Simulation summary

Q: What does DFT (PBEsol) give for α-Co [No. 194] ([1-100]–[0001] shear strain: +4.5%) (remark: without LO-TO splitting)?
A: The top zone-centre optical mode is 274 1/cm.

Task: estimate the HSE06 hybrid DFT result for LuBi2O4Cl [No. 123].
Answer: volume 16 A^3/atom
When it is measured, the volume is 16.18 Å³/atom (diffraction).

Task: estimate the r2SCAN meta-GGA result for InAl3P3As [No. 25] (under biaxial strain of -0.75% in the (001) plane) (remark: without LO-TO splitting).
Answer: top zone-centre optical mode 455 1/cm

Q: What does DFT-LDA give for MgTiZr2C [No. 123] (same cell size and shape as MgScZr2C)?
A: The DOS within ~0.2 eV of EF is 0.651 states/eV per atom.